With r2SCAN, we obtain for Ga3 O6 Sc1 (Cm, no. 8) ((001) in-plane biaxial strain of +3%, no out-of-plane cell relaxation) (remark: doubtful) a hole mass (harmonic mean over directions) of 1.299 m_e.
Calculations on P1 Pb1 Te1 Y1 (P4/mmm, no. 123) with HSE06 (remark: doubtful: the step to a band edge, which was taken from another method's bands, may not hold here) yield a computed smallest direct gap of 1.149 eV.
Calculations on marcasite-type RuP2 (at 12 gigapascals) with PBE yield a volume of 13.9 Å³ per atom. Experimentally, RuP2 (Pnnm) at ambient pressure has a volume of 14.42 Å³/atom (diffraction).
With PBEsol, we obtain for Ag1 Cu7 O4 (P2/m, no. 10) a volume of 13.1 Å³ per atom.
With SevenNet-l3i5 (machine-learned potential), we obtain for Hf2 O8 Si1 Zr1 (Pm, no. 6) a volume of 11.5 Å³ per atom.
With PET-OMAD-S (machine-learned potential), we obtain for a sheet of HgSiCSe (+1.5% biaxial strain in its plane) (remark: without LO-TO splitting) a top optical phonon of 778 cm⁻¹.
Calculations on Ga1 Mn3 N1 (Pm-3m, no. 221) (AFM, alternating (111) planes) with PBE (remark: doubtful: it includes the strain energy of another functional's geometry) yield an energy relative to the ferromagnetic start of -17.92 meV per Mn atom.
With LDA, we obtain for Cr1 Na1 Se2 (C2/m, no. 12) (remark: not the ground state) a largest spin moment on one atom of 2.718 μB. Measurements on Cr1 Na1 Se2 (R-3m) find an ordered moment of 2.36 μB (for Cr, powder neutron diffraction).
Calculations on Al1 Ga1 O3 (R-3, no. 148) (ε_[0001] = -1.2%, uniaxial) with HSE06@PBE yield a computed smallest direct gap of 5.559 eV. Measurements on Al1 Ga1 O3 (alloy, R-3c) find a band gap of 6.45 eV (film, XPS energy-loss onset).
Calculations on Al1 As1 Ga2 P2 (P3m1, no. 156) (ε_[1-100] = +1%, uniaxial) with PBEsol yield a mean transverse strain of -0.234 %.
With PBE, we obtain for K1 Nb1 O3 (Pm-3m, no. 221) (-2.25% isotropic strain within the (110) plane) a lowest optical phonon at the zone centre (negative if imaginary) of -224.7 cm⁻¹.
Calculations on Co1 Fe1 Li2 P2 (P-4m2, no. 115) (-1% isotropic strain within the (001) plane) with CHGNet 0.3.0 (machine-learned potential) yield an energy relative to the unstrained cell of 0.839 meV/atom and a mean in-plane stress, positive in tension of -1.193 GPa.